Simulation summary

crystal & space group & system & functional & result & observed \\
\hline
Al$_2$GeSe(110) surface & I$\bar{4}$2d, #122 & - & RPBE & RPBE E$_{ad}$(H$_2$O) -0.77 eV & - \\
double perovskite La$_2$MgPtO$_6$ & - & - & r2SCAN meta-GGA & formation energy per atom -2.75 eV atom⁻¹ & - \\
CaAl$_4$ & I4/mmm, #139 & - & GGA-PBEsol & formation energy per atom -0.17 eV atom⁻¹ & - \\
CoAlSi & P21/m & - & r2SCAN meta-GGA & formation energy per atom -0.36 eV atom⁻¹ & - \\
Ba3La4O9 & Cc & - & HSE06 hybrid DFT & formation energy per atom -3.12 eV atom⁻¹ & - \\
Mn$_2$CoAl & F$\bar{4}$3m, #216 & - & r2SCAN meta-GGA & maximum atomic magnetic moment μ$_{max}$ 3.38 μB; magnetization 0.46 T; modulus of the electron spin polarization P(E$_F$) 70 %; ferromagnetic stabilization energy relative to the lowest competing magnetic order -111 meV per magnetic atom & saturation moment per atom 0.4825 μB (polycrystal, spontaneous magnetisation from isotherms at 2 K up to 10 T) \\
Li2Ca6Tl & P-62m & - & r2SCAN meta-GGA & ρ 2.35 g/cm3; E$_{hull}$ (compound itself excluded from the hull) 48 meV per atom; E$_{coh}$ 2.09 eV atom⁻¹; total DOS at the Fermi energy 0.76 per eV per atom & - \\
LiHgAsO$_4$ & I$\bar{4}$, #82 & - & optB86b-vdW & magnetic moment per atom 0.00 μB/atom & - \\
In$_{15}$CrSe$_{16}$S$_8$ & Cm, #8 & - & r²SCAN+rVV10 & bulk modulus B$_0$ 18 GPa & - \\
ordered Ga$_{0.5}$Al$_{1.5}$O$_3$ & R$\bar{3}$, #148 & zinc in an interstitial position (Zn$_{\mathrm{i}}$) & the study of a defect (r²SCAN, against HSE06's band edges, with one trapped carrier's self-interaction removed) & defect formation enthalpy at mid-gap E$_F$ under the growth conditions most favourable to the defect 4.03 eV; ΔE$_f$ of the interstitial (E$_F$ at mid-gap, μ of the pure element) 3.65 eV & - \\
anti-NiAs-type rhodium monoboride(10$\bar{1}$2) surface & - & - & r2SCAN meta-GGA & work function φ 4.99 eV & - \\
BiIrS & P213 & - & HSE06 with spin-orbit coupling where it matters, averaged at 300 K, over all directions & average hole effective mass (HSE06) 0.39 m_e & - \\